Calculated properties

crystal  symmetry  system  functional  calculated direct gap E_g,dir [eV]  experiment
Al2CO (aluminum monoxycarbide)  Ima2, orthorhombic  (100) slab, 7.9 Å slab  PBEsol+D3(BJ)  0.317  -
ordered Ga0.75Al0.25N  P3m1, trigonal  -  PBEsol  2.166  Ga0.75Al0.25N (alloy, P63mc): band gap = 3.95 eV (film, 106 nm, 300 K, spectroscopic ellipsometry)
In4Se3S  Pmn21  sheet, 1 layer  HSE06@PBE  2.455  -
Bi2Te3  R-3m  sheet, 2 layers  HSE06@PBE  0.873  bulk Bi2Te3 (R-3m): smallest direct gap = 0.18 eV